| Crystal | Symmetry | Case | Functional | Ionization potential (IP) [eV] | measured |
|---|---|---|---|---|---|
| Pb2SSe | P4/mmm | (110) facet, 6.0 Å thick layer | HSE03 | 4.48 | - |
| orthorhombic GeSe | - | two-dimensional structure, 2-layer stack | rev-vdW-DF2 | 4.72 | GeSe (orthorhombic (GeS-type, Pnma)): ionisation energy 5.47 eV (photoemission) |
| t-BaSnF4 | - | two-dimensional structure, 1L | PBE+D3(BJ) | 5.57 | - |
| MgGeN2 | P3m1 | (11-20) facet, 6.4 Å thick layer | PBEsol | 5.10 | - |
| alpha-CsCl | Pm-3m | (110) surface, 23.0 Å film | PBEsol | 5.47 | CsCl (Pm-3m): ionisation energy 7.71 eV (photoelectric threshold) |
| MgZn3O4 | Amm2 | (010) facet, 7.9 Å thick layer | PW91 | 5.90 | - |
| NaMgF3 | Pnma | (001) surface, 8.0 Å film | PBEsol | 7.97 | - |
| CdCl2 | R-3m | two-dimensional structure, 1L | PBE | 7.99 | - |
| PbPTe3 | - | Se at the P position (Se_P) in a sheet, substitution level 1/6 | r²SCAN | 4.73 | - |
| Ba2Si | Fm-3m | (111) facet, 4.6 Å thick layer | r²SCAN | 2.11 | - |
| WMoSe4 | C2/m | two-dimensional structure, 2-layer stack | HSEsol | 5.58 | - |
| MgZnO2 | P3m1 | (11-20) facet, 4.9 Å thick layer | r²SCAN+rVV10 | 5.94 | - |